Within PBEsol, ordered Mg0.2Hg0.4Zn0.4Se (R3m, no. 160) (on the lattice of CdHg2Zn2Se5) is found to have a bulk modulus of 50 GPa.
Experiment gives unstrained Bi2O2Se (tetragonal anti-ThCr2Si2 type, I4/mmm) an electron mass of 0.17 m_e (single crystal, in the basal plane, Shubnikov-de Haas). bismuth oxyselenide (Bi2O2Se) (I4/mmm, no. 139) (-1.6% uniaxial strain along [100]) was studied in r2SCAN, where its mean electron effective mass equals 0.19 electron masses.
Bi2Al2Ca (P63/mmc, no. 194) was studied in HSE06, where its volume equals 30.3 Å³ per atom.
Within LDA, Pt2NbLi (P4/mmm, no. 123) is found to have a volume of 13.9 Å³ per atom.
Within PBEsol, wurtzite indium mononitride (P63mc, no. 186) (+1.5% biaxial strain in the (0001) plane) is found to have a lowest optical phonon at the zone centre (negative if imaginary) of 86.83 cm⁻¹.
Within PET-MAD-S 1.6 (machine-learned potential), Ga2TiCd (P4/mmm, no. 123) is found to have a formation energy of -0.24 eV per atom.
Ti2Cu7 (Fmmm) (on the lattice of Ti2Co7) was studied in r2SCAN, where its bulk modulus equals 203 GPa.
Within PBEsol, In2CuV (P4/mmm, no. 123) is found to have an elastic constant C13 of 97.49 GPa, an elastic constant C33 of 162.5 GPa, an elastic constant C44 of 69.83 GPa, a Poisson's ratio (Hill average) of 0.293, a longitudinal speed of sound in a polycrystal of 4.751 km/s and a transverse speed of sound in a polycrystal of 2.569 km/s.